Simulation summary

Calculations on Ni10Na3O20 in P-1 with r²SCAN+rVV10 (remark: the magnetic order is undecided) yield a largest atom-resolved magnetic moment of 0.83 μ_B, a spontaneous magnetization of 0.00 T and an energy of the lowest non-ferromagnetic order relative to the ferromagnetic state of -1 meV per magnetic atom. Calculations on MnCoS2 in Pmc2_1 with r²SCAN+rVV10 yield a largest atom-resolved magnetic moment of 4.05 μ_B, a spontaneous magnetization of 0.30 T and an energy of the lowest non-ferromagnetic order relative to the ferromagnetic state of -230 meV per magnetic atom. Calculations on CsFeC2O6 in R-3 with r2SCAN yield a largest atom-resolved magnetic moment of 3.96 μ_B, a spontaneous magnetization of 0.00 T and an energy of the lowest non-ferromagnetic order relative to the ferromagnetic state of -31.1 meV per magnetic atom. With r²SCAN+U, we obtain for CsO2 in Fmmm a largest atom-resolved magnetic moment of 0.31 μ_B, a spontaneous magnetization of 0.00 T and an energy of the lowest non-ferromagnetic order relative to the ferromagnetic state of -28.2 meV per magnetic atom. Calculations on Rh4RuEu2B4 in Fmmm with r2SCAN yield a largest atom-resolved magnetic moment of 6.65 μ_B, a spontaneous magnetization of 1.00 T, an absolute spin polarisation at the Fermi level of 47 % and an energy of the lowest non-ferromagnetic order relative to the ferromagnetic state of 11 meV per magnetic atom. With r2SCAN, we obtain for In2Cd3Au10Gd5 in I4/mmm a largest atom-resolved magnetic moment of 7.11 μ_B, a spontaneous magnetization of 1.00 T, an absolute spin polarisation at the Fermi level of 0.0 % and an energy of the lowest non-ferromagnetic order relative to the ferromagnetic state of 7 meV per magnetic atom. Calculations on FeGe2N4 in I-42d with r2SCAN yield a largest atom-resolved magnetic moment of 3.26 μ_B, a spontaneous magnetization of 0.57 T, an absolute spin polarisation at the Fermi level of 100 % and an energy of the lowest non-ferromagnetic order relative to the ferromagnetic state of 39 meV per magnetic atom. With r²SCAN+rVV10, we obtain for FeCdTe2 in Pmc2_1 a largest atom-resolved magnetic moment of 3.30 μ_B, a spontaneous magnetization of 0.00 T and an energy of the lowest non-ferromagnetic order relative to the ferromagnetic state of -72 meV per magnetic atom. Calculations on Nb3S7 in P-6 with r2SCAN (remark: the magnetic order is undecided) yield a largest atom-resolved magnetic moment of 0.27 μ_B, a spontaneous magnetization of 0.00 T, an absolute spin polarisation at the Fermi level of 0.0 % and an energy of the lowest non-ferromagnetic order relative to the ferromagnetic state of -3 meV per magnetic atom. With r²SCAN+U, we obtain for Li4Fe3O8 in P1 a largest atom-resolved magnetic moment of 3.85 μ_B, a spontaneous magnetization of 0.00 T and an energy of the lowest non-ferromagnetic order relative to the ferromagnetic state of -43 meV per magnetic atom. Calculations on MoFeLaO6 in P2_1/m with r²SCAN+U yield a largest atom-resolved magnetic moment of 3.98 μ_B, a spontaneous magnetization of 0.00 T and an energy of the lowest non-ferromagnetic order relative to the ferromagnetic state of -11 meV per magnetic atom. With r2SCAN, we obtain for KNaFeO5P in P2_1/m a largest atom-resolved magnetic moment of 3.52 μ_B, a spontaneous magnetization of 0.00 T and an energy of the lowest non-ferromagnetic order relative to the ferromagnetic state of -327 meV per magnetic atom. With PBE, we obtain for RhCo3 in P6_3/mmc a largest atom-resolved magnetic moment of 1.84 μ_B, a spontaneous magnetization of 1.48 T, an absolute spin polarisation at the Fermi level of 52 % and an energy of the lowest non-ferromagnetic order relative to the ferromagnetic state of 27 meV per magnetic atom. Measurements on V2Cu2O7 (Fdd2) find an ordered moment of 0.84 μB (for Cu, 5 K, neutron powder diffraction). Calculations on blossite (V2Cu2O7) with r2SCAN yield a largest atom-resolved magnetic moment of 0.65 μ_B, a spontaneous magnetization of 0.00 T and an energy of the lowest non-ferromagnetic order relative to the ferromagnetic state of -10 meV per magnetic atom. Calculations on A-site-ordered perovskite Ru4Cu3CaO12 with r2SCAN yield a largest atom-resolved magnetic moment of 0.94 μ_B, a spontaneous magnetization of 0.29 T and an absolute spin polarisation at the Fermi level of 100 %. Calculations on NiMnP in P-62m with PBE yield a largest atom-resolved magnetic moment of 2.52 μ_B, a spontaneous magnetization of 0.00 T, an absolute spin polarisation at the Fermi level of 0.0 % and an energy of the lowest non-ferromagnetic order relative to the ferromagnetic state of -19 meV per magnetic atom. With r2SCAN, we obtain for Mn3Li4K2S6 in Cmm2 a largest atom-resolved magnetic moment of 4.08 μ_B, a spontaneous magnetization of 0.19 T and an energy of the lowest non-ferromagnetic order relative to the ferromagnetic state of -369 meV per magnetic atom. Calculations on BeGdB in P6_3/mmc with r2SCAN yield a largest atom-resolved magnetic moment of 7.15 μ_B, a spontaneous magnetization of 1.97 T, an absolute spin polarisation at the Fermi level of 10 % and an energy of the lowest non-ferromagnetic order relative to the ferromagnetic state of 43 meV per magnetic atom. With r2SCAN, we obtain for UYAs2 in Fd-3m a largest atom-resolved magnetic moment of 2.40 μ_B, a spontaneous magnetization of 0.31 T, an absolute spin polarisation at the Fermi level of 64 % and an energy of the lowest non-ferromagnetic order relative to the ferromagnetic state of 37 meV per magnetic atom. With r2SCAN, we obtain for Gd4Pt2Au7Ga7 in P-4m2 a largest atom-resolved magnetic moment of 7.15 μ_B, a spontaneous magnetization of 0.00 T and an absolute spin polarisation at the Fermi level of 0.0 %. Calculations on VBaCl3 in P2_1/m with r²SCAN+U yield a largest atom-resolved magnetic moment of 2.66 μ_B, a spontaneous magnetization of 0.00 T and an energy of the lowest non-ferromagnetic order relative to the ferromagnetic state of -185 meV per magnetic atom. With PBE, we obtain for CuMnThSi2 in P4_2/mmc a largest atom-resolved magnetic moment of 2.33 μ_B, a spontaneous magnetization of 0.00 T, an absolute spin polarisation at the Fermi level of 0.0 % and an energy of the lowest non-ferromagnetic order relative to the ferromagnetic state of -1 meV per magnetic atom. Calculations on B2 RuV with r2SCAN yield a largest atom-resolved magnetic moment of 0.93 μ_B, a spontaneous magnetization of 0.35 T and an absolute spin polarisation at the Fermi level of 70 %. Calculations on NbMn2Sb3 in P63/mcm with r2SCAN yield a largest atom-resolved magnetic moment of 3.91 μ_B, a spontaneous magnetization of 0.71 T, an absolute spin polarisation at the Fermi level of 10 % and an energy of the lowest non-ferromagnetic order relative to the ferromagnetic state of 33 meV per magnetic atom. With r²SCAN+U+rVV10, we obtain for MnCsCl4 in P4/mmm a largest atom-resolved magnetic moment of 3.86 μ_B, a spontaneous magnetization of 0.26 T, an absolute spin polarisation at the Fermi level of 100 % and an energy of the lowest non-ferromagnetic order relative to the ferromagnetic state of 6.8 meV per magnetic atom. When FeBaO3 (Pm-3m) is measured, the saturation moment per atom is 0.7 μB (cubic perovskite, powder, in a saturating field, magnetisation). With r2SCAN, we obtain for cubic FeBaO3 in Pm-3m a largest atom-resolved magnetic moment of 3.30 μ_B, a spontaneous magnetization of 0.76 T, an absolute spin polarisation at the Fermi level of 98 % and an energy of the lowest non-ferromagnetic order relative to the ferromagnetic state of 17 meV per magnetic atom. Experimentally, MnLaO3 (Pnma) has an ordered moment of 3.9 μB (perovskite, for Mn). With r2SCAN, we obtain for orthorhombic perovskite MnLaO3 a largest atom-resolved magnetic moment of 3.39 μ_B, a spontaneous magnetization of 0.78 T and an absolute spin polarisation at the Fermi level of 100 %. Calculations on Cs2FeVO5 in P21 with r2SCAN yield a largest atom-resolved magnetic moment of 3.53 μ_B, a spontaneous magnetization of 0.00 T and an energy of the lowest non-ferromagnetic order relative to the ferromagnetic state of -287 meV per magnetic atom. With r²SCAN+U, we obtain for CrMn15O24 in R-3 a largest atom-resolved magnetic moment of 3.42 μ_B and an energy of the lowest non-ferromagnetic order relative to the ferromagnetic state of 6.4 meV per magnetic atom. With r²SCAN+U+rVV10, we obtain for NiAlO6H6 in P1 a largest atom-resolved magnetic moment of 0.98 μ_B, a spontaneous magnetization of 0.00 T and an energy of the lowest non-ferromagnetic order relative to the ferromagnetic state of -2 meV per magnetic atom. Calculations on Cu2FeSnSe4 in I-42m with r2SCAN yield a largest atom-resolved magnetic moment of 3.29 μ_B, a spontaneous magnetization of 0.00 T and an energy of the lowest non-ferromagnetic order relative to the ferromagnetic state of -21 meV per magnetic atom. Calculations on CoSr2O4 in P2_1 with r²SCAN+U yield a largest atom-resolved magnetic moment of 2.94 μ_B, a spontaneous magnetization of 0.00 T and an energy of the lowest non-ferromagnetic order relative to the ferromagnetic state of -9 meV per magnetic atom.